Calculated properties

crystal; symmetry; system; functional; remark; result; measured
orthorhombic Ba2YCu4O8; Cmmm, #65; -; hybrid DFT (HSE06); -; bulk modulus 112 GPa; bulk modulus 120 GPa (adiabatic)
tetragonal CsInCl3; I4/m, #87; -; revPBE+D3; -; formation energy -1.62 eV/atom; -
C15 LuRh2; -; -; LAK; -; volume 17.8 Å³/atom; volume 16.58 Å³/atom (diffraction)
A15 Nb3Pb; Pm-3n, #223; -; HSEsol; -; volume 18.5 Å³/atom; volume 18.30 Å³/atom (diffraction)
monoclinic Li2In2GeS6; Cc, #9; -; DFT-LDA; -; "lattice constant a 12.000 Å; lattice constant b 6.955 Å; lattice constant c 11.978 Å; cell angle β 110.66 degrees"; a = 12.165, b = 7.084, c = 12.131 Å (single crystal, 296 K, single-crystal diffraction, on the paper's own axes)
tetragonal CsAuI3 perovskite; I4/mmm; -; r2SCAN+D4; -; calculated band gap 0.66 eV; band gap 1.31 eV (mixed-valence double perovskite, direct)
monoclinic Sr2CaWO6; P21/c, #14; -; vdW-DF3-opt2; -; formation energy -3.05 eV/atom; -
tetragonal La3Si2; P4/mbm, #127; -; DFT (PBEsol); -; lattice constant c 4.362 Å; a = 7.87, c = 4.5 Å
ThSi2; P6/mmm; -; HSEsol; -; volume 19.9 Å³/atom; volume 20.38 Å³/atom (diffraction)
Cr3Si; Pm-3n; -; optB88-vdW; -; "elastic constant C33 472 GPa; elastic constant C44 134 GPa; elastic constant C66 134 GPa"; C44 128.7 GPa (single crystal, ultrasonic wave speeds)
Ti3SiC2 MAX phase; -; -; hybrid DFT (HSE06); -; magnetic moment 0.00 μB/atom; -
tetragonal K2Ce(PO4)2; I41/amd, #141; r2SCAN-optimized structure; B3LYP; -; calculated least direct gap 3.39 eV; K2Ce(PO4)2 (P21/c): band gap 2.46 eV (optical absorption)
β-NaFeO2-type LiInS2; -; r2SCAN-optimized structure; G₀W₀@r2SCAN, plus r2SCAN's shift by spin-orbit coupling; -; calculated band gap 3.88 eV; band gap 3.56 eV (295 K, optical transmittance)
brannerite-type MgV2O6; C2/m, #12; -; MS2; -; "lattice constant a 9.297 Å; lattice constant b 3.454 Å; lattice constant c 6.746 Å; cell angle β 112.07 degrees"; a = 9.28, b = 3.501, c = 6.731 Å (powder, X-ray diffraction, on the paper's own axes)
cubic Cs; Im-3m, #229; -; r2SCAN+D4; -; "isotropic shear modulus 0.686 GPa; isotropic Young's modulus 1.83 GPa; isotropic Poisson's ratio 0.336; elastic constant C11 2.2 GPa; elastic constant C12 1.7 GPa; elastic constant C13 1.7 GPa"; shear modulus 0.65 GPa (bcc, 298 K), Young's modulus 1.75 GPa (bcc), Poisson's ratio 0.295 (bcc, 298 K), C11 2.47 GPa (bcc), C12 2.06 GPa (cubic, single crystal, 78 K)
hexagonal P4O10; R3c, #161; -; DFT (PBE); it relaxed far from the starting structure; "lattice constant a 11.550 Å; lattice constant c 14.149 Å"; a = 10.31, c = 13.3 Å (M-P2O5 (molecular lattice, P4O10 molecules), single crystal, X-ray diffraction)
NaSi3BO8; P-1; -; DFT (PBE); -; "isotropic shear modulus 46.0 GPa; isotropic Young's modulus 113 GPa; isotropic Poisson's ratio 0.225; elastic constant C11 209 GPa; elastic constant C12 12.1 GPa; elastic constant C13 45.4 GPa"; -
trigonal Cs3Bi2I6Cl3; P-3m1, #164; -; r2SCAN+D4; -; calculated band gap 2.35 eV; band gap 2.07 eV
alpha-AgGaO2; R-3m, #166; -; LAK; -; volume 12.5 Å³/atom; AgGaO2 (Pna21): volume 13.59 Å³/atom (293 K, diffraction)
B2 PdAl; Pm-3m, #221; -; r2SCAN-L; -; lattice constant a 3.062 Å; a = 3.036 Å (CsCl type, high-temperature form)
orthorhombic YTe3; Cmcm, #63; -; revPBE+D3; -; "lattice constant a 4.211 Å; lattice constant b 24.773 Å; lattice constant c 4.324 Å"; -
hexagonal Bi2Ge3O9; P63/m, #176; -; r2SCAN+rVV10; -; cohesive energy 4.76 eV per atom; -
alpha-WC; -; -; r2SCAN-L; -; "lattice constant a 2.922 Å; lattice constant c 2.847 Å"; a = 2.906, c = 2.839 Å (α, hexagonal)
pseudowollastonite-type SrSiO3; -; -; vdW-DF-cx; -; formation energy -3.12 eV/atom; formation enthalpy -389.8 kcal/mol (298 K)
cubic BeTe; F-43m, #216; -; rev-vdW-DF2; -; formation energy -0.38 eV/atom; -
InP; -; -; HSE06+D3; -; calculated band gap 1.59 eV; band gap 1.3 eV (sphalerite)
demicheleite-(I) (BiSI); Pnma; on the r2SCAN+rVV10 structure; an optimally tuned hybrid with spin-orbit coupling; -; calculated band gap 1.93 eV; band gap 1.59 eV
orthorhombic Cs2Sb; Pnma, #62; -; hybrid DFT (HSE06); it relaxed far from the starting structure; "lattice constant a 16.527 Å; lattice constant b 6.522 Å; lattice constant c 11.141 Å"; a = 15.985, b = 6.319, c = 10.995 Å (diffraction, on the paper's own axes)
rocksalt TaC; -; -; r2SCAN+rVV10; -; formation energy -0.72 eV/atom; formation enthalpy -34 kcal/mol (298 K)
trigonal BiTeI; P3m1, #156; -; revPBE+D3; -; volume 36.2 Å³/atom; -
chalcopyrite AgFeSe2; I-42d, #122; -; PBE0; -; spin moment of Fe 3.74 μB; -
cubic Ni2VGa; Fm-3m, #225; -; DFT-LDA; -; lattice constant a 5.663 Å; a = 5.806 Å (diffraction)